DFT results

| compound | space group | system | experiment | method | remark | result |
|---|---|---|---|---|---|---|
| Fe2Ga2S5 | P-3m1, #164 | - | - | r2SCAN+rVV10 | not the ground state | a-axis length 3.611 Å; unit-cell parameter c 15.04 Å; theoretical density 4.024 g/cm3; average nearest-neighbor distance ⟨dNN⟩ 2.317 Å; minimum distance from Ga to its nearest neighbors 2.195 Å; distance from Ga to its farthest first-shell neighbor 2.325 Å |
| LiAlSi | F-43m, #216 | - | a = 5.931 Å (diffraction) | r2SCAN | - | a-axis length 5.910 Å; theoretical density 1.995 g/cm3; average nearest-neighbor distance ⟨dNN⟩ 2.559 Å |
| Bi2WO6 | Aea2, #41 | -1.5% uniaxial strain along [010] | Bi2WO6 (Aea2): a = 5.461 Å (nanostructure, powder XRD, on the paper's own axes); unstrained Bi2WO6 (Pca21): density 9.5 g/cm³ | r2SCAN | - | a-axis length 5.522 Å; lattice constant b 16.31 Å; unit-cell parameter c 5.529 Å; theoretical density 9.305 g/cm3; average nearest-neighbor distance ⟨dNN⟩ 1.980 Å; distance from O to its farthest first-shell neighbor 2.769 Å |
| SrAl2Te2Se2 | Pnc2, #30 | - | - | r2SCAN | - | a-axis length 6.443 Å; lattice constant b 8.195 Å; unit-cell parameter c 8.102 Å; theoretical density 4.307 g/cm3; average nearest-neighbor distance ⟨dNN⟩ 2.601 Å |